Calculated properties

formula & space group & case & theory & remark & volume [Å³/atom] & lab value \\
\hline
dimercury difluoride & No. 139 & - & MACE-MPA-0+D3(BJ) (machine-learned potential) & - & 19.8 & volume = 18.25 Å³/atom (diffraction) \\
Y4CuAg2In & R-3m & - & DFT-PBEsol & - & 22.9 & - \\
scandium sesquiselenide & No. 70 & -1% biaxial strain in the (001) plane & DFT-r2SCAN & - & 24.0 & - \\
Ti3Co5 & Cmmm & - & MEAM (force field) & - & 12.2 & - \\
GaBNSb & No. 156 & - & rev-vdW-DF2 & - & 15.6 & - \\
Au$_2$CuSn & No. 225 & at 4 GPa & DFT-r2SCAN & - & 17.1 & - \\
CaMn$_2$Sb$_2$ & No. 164 & +1% biaxial strain in the (0001) plane & DFT-PBEsol & not the ground state & 23.1 & - \\
Li3AgAl4O8 & R-3m & - & DFT-PBEsol & - & 10.2 & - \\
Ba$_2$CaAu & No. 59 & - & DFT-PBEsol & - & 41.7 & - \\
MgZn$_5$Te$_6$ & No. 156 & - & DFT-PBEsol & - & 28.8 & - \\
KCNS & Pbcm & - & PET-OMAD-S (machine-learned potential) & - & 20.5 & volume = 20.93 Å³/atom (diffraction) \\
Zr$_2$VNi$_3$ & No. 166 & - & DFT (LDA) & - & 13.8 & - \\
Y$_6$Ir$_4$AgAu & No. 139 & - & MACE-MPA-0 (machine-learned potential) & - & 21.5 & - \\
PdSi & C2/m & - & PET-OMAD-S (machine-learned potential) & - & 14.9 & PdSi (Pnma): volume = 14.65 Å³/atom (diffraction) \\
CdBH$_5$ & No. 15 & -0.5% biaxial strain in the (001) plane & DFT-PBEsol & - & 9.5 & - \\
Fe$_5$Ga & No. 123 & - & DFT-PBEsol & doubtful & 11.2 & - \\
Mg3La3Pt2Pd & P-62m & +0.5% biaxial strain in the (0001) plane & DFT-PBEsol & - & 22.9 & - \\
ordered In$_{0.5}$Ga$_{0.5}$Te & No. 23 & at 0.5 GPa & PET-OMat-S (machine-learned potential) & - & 30.5 & - \\
disilver telluride & No. 63 & - & DFT-r2SCAN & - & 26.7 & Ag2Te (P21/c): volume = 22.61 Å³/atom (diffraction) \\
NiZrGeAs & No. 129 & - & DFT-r2SCAN & - & 16.1 & - \\
NaBrF2 & R-3m & -3.6% biaxial strain in the (0001) plane & WC & - & 17.8 & - \\
beta-acetonitrile (C2H3N) & Cmc21 & at 3 GPa & r2SCAN+D4 & - & 8.2 & C2H3N (Cmc21) at ambient pressure: volume = 10.74 Å³/atom (206 K, diffraction) \\
TaW$_5$ & No. 12 & - & DFT-PBEsol & - & 15.9 & - \\
antifluorite magnesium methanide & - & +2% uniaxial strain along [111] & PBEsol+D3(BJ) & - & 13.0 & - \\
Cd$_3$SbBr$_3$ & No. 6 & - & BLYP & - & 42.0 & - \\
TaNb$_4$VC$_3$ & No. 8 & - & DFT-r2SCAN & - & 13.5 & - \\
ordered Zn$_{0.2}$Cd$_{0.8}$Se & No. 82 & - & DFT-PBEsol & - & 26.9 & - \\
Sn3O4 & P21/c & -1.5% uniaxial strain along [001] & rev-vdW-DF2 & - & 16.7 & - \\
NiAg & No. 51 & no spin & DFT-PBEsol & - & 13.5 & - \\
LaAg$_2$O$_4$ & No. 88 & +1.5% biaxial strain in the (001) plane & PET-MAD-S 1.6+D3(BJ) (machine-learned potential) & - & 13.8 & - \\
SrNbNO$_2$ & No. 123 & - & DFT-PBEsol & - & 13.1 & - \\
La2Sc4As2S & Cm & -1.6% biaxial strain in the (001) plane & PET-OMat-S (machine-learned potential) & - & 23.7 & - \\